How well do first-principles methods describe KAuGeS3 (P21/c)?

Volume
- calculated, r2SCAN+rVV10: 24.79 Å³/atom
- measured: 25.17 Å³/atom (diffraction)